Calculated properties

PBEsol gives tetragonal V<sub>4</sub>Co<sub>5</sub>Sb<sub>5</sub> in No. 82 (biaxially strained by +2% in the (100) plane, cell otherwise fixed) a calculated direct band gap of 0.838 eV.

PBEsol predicts that BiScCl6 in R-3 has a θ<sub>D</sub> from the mean sound velocity of 224.1 K.

PBEsol gives orthorhombic AlIn<sub>2</sub>Ga<sub>2</sub>N<sub>5</sub> in No. 71 an average volume per atom of 11 Å³/atom.

HSEsol gives orthorhombic ordered Hg<sub>0.75</sub>Zn<sub>0.25</sub>Te in No. 25 (remark: doubtful: it includes the strain energy of another functional's geometry) a relative energy vs. I-42m ordering of 2.484 meV per atom.

r2SCAN predicts that monoclinic RuAsSe in No. 4 (remark: doubtful) has an electron effective mass m* of 0.73 m_e.

rev-vdW-DF2 predicts that CO in Pnma (at 1 GPa) (remark: doubtful) has a hole eff. mass (directional harmonic avg.) of 4.075 m_e.

r2SCAN gives Rh2Pt4In7Sn in Pm (-0.8% uniaxial strain along [100]) an average volume per atom of 21 Å³/atom.

PET-OMat-S (machine-learned potential) predicts that tetragonal EuAg<sub>2</sub>Si<sub>2</sub> in No. 139 has an average volume per atom of 20 Å³/atom. As measured, it has a volume of 19.48 Å³/atom (diffraction).